DFT results

PBE+U predicts that MnO₆PbTi₂ (No. 123) (remark: doubtful) has a hole conductivity effective mass (directional harmonic mean) of 1.503 m_e.

DFT (PBEsol) predicts that orthorhombic CaCl₂ (No. 58) has a me* of 0.89 m_e.

MACE-MPA-0 (machine-learned potential) predicts that PbGeO4 (I41md) has a cell volume per atom of 12.3 Å3/atom.

DFT (PBE) gives Ni3Ag3Sn2 (Pm) a cell volume per atom of 16.6 Å3/atom.

DFT (PBE) gives CrVO3 (R3c) (+3% shear strain between [1-100] and [11-20]) a magnetic moment of 0.20 μB per atom.

DFT (PBE) predicts that ScIn2GaO6 (R3) has a calculated band gap of 2.43 eV.

r²SCAN0 predicts that PbSi3C4 (P3m1) has a calculated band gap of 1.87 eV.

EAM (force field) predicts that L12 AuCu3 (Pm-3m) has a cell volume per atom of 13.0 Å3/atom. Experimentally, it has a volume of 13.08 Å³/atom (diffraction).

GFN1-xTB (tight binding) gives wurtzite AlP (No. 186) a C44 of 30.81 GPa.

PET-OMat-S (machine-learned potential) predicts that Au₃Pt₄ (No. 160) has a formation energy per atom of 0.01 eV per atom.

DFT (PBE) predicts that InGaPSb (Pmm2) (-2.4% biaxial strain in the (100) plane) has a cell volume per atom of 27.2 Å3/atom.

DFT (PBE) predicts that Pb₂S₃Sn (No. 164) has a bulk modulus K of 53 GPa.

DFT (PBE) gives SeTeZn₂ (No. 115) (+2% axial strain in the [110] direction) an E(ε) − E(0) of 1.345 meV atom⁻¹ and a σ_uniaxial (tensile > 0) of 0.901 GPa.

DFT (PBEsol) gives NbP₂V (No. 44) ((001) in-plane biaxial strain of -1.5%) a Fermi velocity averaged over the Fermi surface of 2.630 10⁵ m/s.

DFT (PBEsol) gives Nb2FePt3 (R-3m) (on the lattice of Hf2FePt3) an electronic density of states near the Fermi level (within about 0.2 eV) of 1.338 states/eV per atom, a spin polarisation near the Fermi level of -12.39 % and a largest single-site spin moment (m_max) of 2.607 μ_B.

r2SCAN meta-GGA gives BaHfO₆SnZr (No. 82) (remark: doubtful) a hole conductivity effective mass (directional harmonic mean) of 1.154 m_e.

DFT (PBE) gives Li₂O₆TiW (No. 146) (+2.4% axial strain in the [0001] direction) a unit-cell parameter a of 5.084 Å, a length of lattice vector c of 14.04 Å, a crystal density of 5.415 g/cm^3, an average nearest-neighbour interatomic distance of 1.888 Å, a shortest O–neighbor distance in the first coordination shell of 1.838 Å and a distance from O to its farthest first-shell neighbor of 2.268 Å.

DFT (PBEsol) predicts that CoIrRuSi₆ (No. 44) has a formation energy per atom of -0.46 eV per atom.

r2SCAN meta-GGA predicts that BP₂Sc (No. 164) has a unit-cell parameter a of 3.295 Å, a length of lattice vector c of 12.87 Å, a crystal density of 3.230 g/cm^3 and an average nearest-neighbour interatomic distance of 2.255 Å.

DFT (PBEsol) predicts that Hf₂O₈TiZr (No. 38) (remark: doubtful) has a me* of 1.34 m_e.

DFT (PBE) predicts that C₃NTa₄ (No. 221) has a minimum optical phonon frequency ω_min at the Γ point (imaginary modes negative) of 115.8 cm^-1.

r2SCAN meta-GGA gives cubic perovskite CsGeI₃ (fixed RbGeI₃ cell) a calculated band gap of 0.50 eV. Measurements on CsGeI3 (phase not stated) find a band gap of 1.6 eV (298 K, direct, p-type, approximate).

r2SCAN meta-GGA predicts that LiLa2FeO6 (R-3) has a cell volume per atom of 11.2 Å3/atom.

DFT (PBEsol) predicts that orthorhombic tridymite (O₂Si) (No. 20) (remark: without LO-TO splitting) has a highest Γ-point phonon frequency of 1239 cm^-1. As measured, O2Si (P42/mnm) has a highest zone-centre phonon of 966.2 cm⁻¹ (Raman).